First-principles data

RhAsSe (space group P213, no. 198), temperature: 600, bands: hse06, carriers: electrons, doping: 19 by perturbation theory (r2SCAN) -> high-frequency dielectric constant used as input to AMSET 18.7
TiTl2O3 (space group Pnma, no. 62) by G0W0 with spin-orbit coupling -> calculated VBM–CBM gap 3.2 eV
ZnLuPO (space group R-3m, no. 166) by r2SCAN+rVV10 -> volume per atom 16 A^3/atom
Cu3LiK6Si2As6 (space group R32, no. 155) by r2SCAN meta-GGA -> calculated E_P at the smallest direct gap 0.07 eV
GaMg2SbN4 (space group I-4, no. 82), (105) surface by r2SCAN meta-GGA (remark: may be polar) -> surface energy 2.0 J/m^2
wurtzite silver(I) bromide (space group P63mc, no. 186) by r2SCAN meta-GGA -> maximum electromechanical coupling coefficient k_t² 8.8 %, largest e_33 over all crystal orientations 0.43 C/m², max. clamped-film piezoelectric constant e31,f 0.58 C/m², largest g_33 over all crystal orientations 703.4 mV m/N, highest thin-film figure of merit for energy harvesting (e31,f²/ε) 5.4 GPa, maximum thickness-shear electromechanical coupling coefficient k² 34.4 %
MgSc3CrZr3N8 (space group Pmmm) by r2SCAN, from the optical spectrum -> Drude plasma energy ħω_p 4.29 eV
Sc3Y2S6 (space group C2/m, no. 12) by r2SCAN meta-GGA -> photon-energy span of the optically clear window above the lowest-lying plasmon mode 0.00 eV, hyperbolic window width ΔE 0.00 eV, chroma C* 31, L* value 39, a* 31, color coordinate b* 3
Re2Mg5H12 (space group R-3m, no. 166) by r2SCAN meta-GGA -> volume per atom 10 A^3/atom
ZnCu2O2 (space group I4/mmm, no. 139) by r2SCAN meta-GGA -> mean longitudinal optical phonon energy ħω_LO 51 meV, high-frequency relative permittivity used in polaron modelling 3.90, static dielectric constant used in the polaron calculation 5.0
Sc2NaTe4 (space group P2/m, no. 10), spin-orbit: if heavy by the Boltzmann equation for a metal (on r2SCAN's electron-phonon coupling, with PBEsol's spin-orbit correction) -> phonon-limited electrical resistivity at 300 K (r2SCAN, including any spin-orbit correction) 53.48 μΩ-cm, smallest principal value of the phonon-limited resistivity tensor at 300 K 41.81 μΩ-cm, maximum-to-minimum directional resistivity ratio 2.11, electron mean free path λ at 300 K (r2SCAN, with any SOC correction) 8.1 nm, Drude relaxation time at 300 K (r2SCAN, with any spin-orbit correction) 19.1 fs, electrical resistivity of a square nanowire 8 nm wide at 300 K (r2SCAN, with any SOC correction) 66.6 μΩ-cm
K2C8(BH4) (space group R3m) by DFT (PBEsol) -> density 1.70 g/cm^3, signed distance to the hull of all other phases (positive above) 5 meV per atom, electronic DOS g(E_F) 0.19 per eV per atom
cobalt monosulfide (space group P63mc, no. 186) by r2SCAN meta-GGA -> shear modulus 33 GPa, tensile modulus 86 GPa
TaSn2Se2 (space group Fmm2, no. 42) by r2SCAN, from the optical spectrum -> Drude plasma energy ħω_p 5.10 eV
GaZr2N (space group P63/mmc, no. 194) by r2SCAN with the coupling to phonons -> electronic heat capacity coefficient calculated with r2SCAN, after any correction for spin-orbit interaction 4.68 mJ/(mol K²)
molybdenum(IV) telluride (space group P63/mmc, no. 194) by HSE06+D3 -> calculated minimum direct band gap 1.34 eV, calculated band gap with SOC 0.86 eV, density 8.47 g/cm^3, signed distance to the hull of all other phases (positive above) -120 meV per atom; vs experiment: smallest direct gap 1.06 eV (spectroscopic ellipsometry), band gap 0.85 eV (ionic gate spectroscopy), density 7.7 g/cm³
LiZnGaO3 (space group P21) by a calculation of effective masses (r2SCAN on HSE06's structure, without spin-orbit coupling) -> conduction-band density of states effective mass 0.35 m_0, DOS effective mass m_d* for holes 4.59 m_0, mean hole effective mass m_h* 3.04 m_0, minimum energy separation to the next conduction band for states near the CBM 4.09 eV, minimum directional electron effective mass 0.35 m_0, heaviest principal electron mass 0.37 m_0
LaLi3I6 (space group C2/m, no. 12) by r2SCAN+rVV10 -> magnetization M 0.0 μ_B/atom
YB2C2 (space group Pbam, no. 55) by DFT (PBEsol) -> volume per atom 10 A^3/atom
Ca3As2O6 (space group P21/c) by G0W0@r2SCAN (with r2SCAN's spin-orbit coupling added) -> calculated direct bandgap E_g,dir (G0W0 with SOC) 5.66 eV, calculated energy of the minimum direct gap above E_g in G₀W₀ with SO coupling 0.00 eV
WTeSe (space group P63mc, no. 186) by r2SCAN+rVV10 -> shear modulus 36 GPa, tensile modulus 86 GPa
CuCsO2 (space group Cmcm, no. 63) by r2SCAN+U -> calculated minimum direct band gap 1.80 eV
Mn2SrO3 (space group Immm, no. 71) by r2SCAN+U -> shear modulus 56 GPa, tensile modulus 145 GPa
L12 Zn3Ti by r2SCAN meta-GGA -> volume per atom 15 A^3/atom; vs experiment: volume 15.20 Å³/atom (diffraction)